Calculated properties

DFT-PBE run on Mo [Im-3m], (110) surface, 8.9 Å film finished: surface formation energy = 2.86 J m-2; vs measured: Mo (bcc, Im-3m): mean surface energy = 2.2 J/m²
DFT-PBE run on CoCuAl [F-43m] finished: net magnetization = 0.22 μB/atom
PBE0@PBE run on AgP2BiSe6 [No. 148], 2D sheet, 1L (remark: doubtful: the k-mesh, or the interpolation on it, may be too coarse) finished: calculated electronic band gap = 3.23 eV; vs measured: bulk AgP2BiSe6 (R-3): band gap = 1.4 eV (powder, 295 K, diffuse reflectance)
DFT-PBEsol run on HfZrTiSiO8 [No. 119] finished: formation energy = -3.21 eV atom⁻¹
optB88-vdW run on Cu4TiP2As2 [No. 123], neutral Ti-site vacancy, 36-atom simulation cell, with respect to the elemental phases (remark: doubtful: it includes the strain energy of another functional's geometry) finished: formation energy E_f = 2.84 eV
DFT (LDA) run on Sb2Se2Te [No. 160], 2D sheet, 3 ML finished: cleavage energy Ecl = 0.40 J m-2
DFT-PBEsol run on Cd3SSe2 [No. 164] finished: atomic volume = 21.5 Å3/atom
DFT-PBE run on Te, (10-11) film, about 10 Å thick, with S for the outermost Te finished: electron affinity χ = 5.04 eV
MACE-MPA-0 (machine-learned potential) run on In3GaPAs3 [No. 25], neutral In antisite on the Ga site, 32-atom simulation cell, with respect to the elemental phases finished: formation energy E_f = 0.20 eV
DFT-PBEsol run on CrTiHfN3 [Imm2], (010) surface, 4.3 Å film finished: WF = 3.27 eV
DFT-r2SCAN run on Cs2H4AsPO8 [No. 6] finished: CBM effective mass = 0.56 mₑ
DFT-PBEsol run on Hg2Mg4Se3Te3 [No. 156], neutral Mg antisite on the Hg site (next to 4 Te), 48-atom simulation cell, with respect to the elemental phases finished: formation energy E_f = -1.39 eV
PET-MAD-S 1.6 (machine-learned potential) run on GaAl2N3 [No. 186], Ge on the Ga site, 1 in every 8 substituted finished: energy of substitution = 0.54 eV
DFT-PBE run on zabuyelite (Li2CO3) [C2/c], (001) surface, 5.6 Å film finished: calculated lowest direct bandgap = 5.073 eV; vs measured: bulk Li2CO3 (C2/c): optical gap = 7.5 eV (roughly, between 7.1 and 7.6 eV by the onset's assumed shape, at 295 K, by reflection electron energy loss spectroscopy)
DFT-PBEsol run on CdHgZnTe3 [No. 156], neutral Hg antisite on the Te site (next to 3 Hg and 1 Zn), (0001) biaxial strain ε = -2.4% (indexed on the ordered crystal's axes), 24 atoms per cell finished: calculated maximum bandgap in the neighbourhood of the Fermi energy = 0.410 eV, calculated occupied-unoccupied gap = 0.410 eV
DFT-PBEsol run on Hf2TaC3 [No. 164], neutral C-site vacancy (next to 6 Hf), 24-site supercell finished: average outward relaxation of the first-neighbor shell around the defect = 0.070 Å, max. displacement of host atoms = 0.072 Å
DFT-PBE run on Hf2ZrTiO8 [No. 82], Cu on the Ti site, 1 in every 4 substituted finished: net spin magnetic moment per cell = 3.002 μ_B, largest on-site spin moment = 0.986 μ_B
DFT-r2SCAN run on B2 ScAl [No. 221] finished: ν_VRH = 0.257
DFT-PBEsol run on GaAl4P3Sb2(11-20) surface [No. 160], d_slab = 8.1 Å finished: electron affinity χ = 4.32 eV
WC run on Si2CGe [No. 115] finished: density of electronic states g(E) within roughly 0.4 eV on either side of the Fermi level = 0.135 states/eV per atom
DFT-PBEsol run on Al3B5N8 [No. 8] finished: formation energy = -1.09 eV atom⁻¹
DFT (LDA) run on PbSnO2 [P4mm], sheet, 1 layer (remark: doubtful) finished: electron affinity χ = 2.10 eV
DFT-PBEsol run on Ge3SSeTe [No. 156] finished: atomic volume = 21.9 Å3/atom
DFT-PBE run on ZnP2O6 (zinc metaphosphate) [No. 15], (001)-oriented surface, d_slab = 9.5 Å finished: surface formation energy = 0.92 J m-2
PW91 run on Li2AgCl3 [Immm] finished: calculated electronic band gap = 2.64 eV
DFT-PBEsol run on C11b Cr2Al(110) surface [No. 139], d_slab = 8.3 Å (remark: doubtful) finished: surface formation energy = 2.57 J m-2
DFT-r2SCAN run on CuAl2-type AgIn2(101) surface, d_slab = 11.1 Å finished: calculated electronic band gap = 0.00 eV; vs measured: bulk AgIn2 (C16, I4/mcm): band gap = 0 eV (a metal, no gap)
SevenNet-l3i5 (machine-learned potential) run on Ti2Ni2GePt [No. 31] (remark: doubtful: it relaxed to a cell whose proportions differ from the given one's by over 8%) finished: Hill-averaged shear modulus GH = 32.53 GPa, E_Hill = 91.18 GPa, ω_max(Γ) of the simulation cell = 273.8 cm-1, ν_VRH = 0.401, polycrystalline longitudinal elastic wave velocity vl = 4.607 km/s, polycrystalline transverse sound velocity = 1.871 km/s
DFT (LDA) run on PbTiBr6 [No. 146], 2D sheet, 1L finished: calculated electronic band gap = 1.44 eV
SCAN run on BN (boron nitride) [No. 187], 2D sheet, 1L finished: electron affinity χ = 0.84 eV; vs measured: BN (cubic, F-43m): electron affinity = -0.3 eV
HSE06@PBE run on HAlSO, 2D sheet finished: calculated electronic band gap = 4.59 eV
DFT-PBEsol run on ScInGa2N4 [No. 10] finished: atomic volume = 10.7 Å3/atom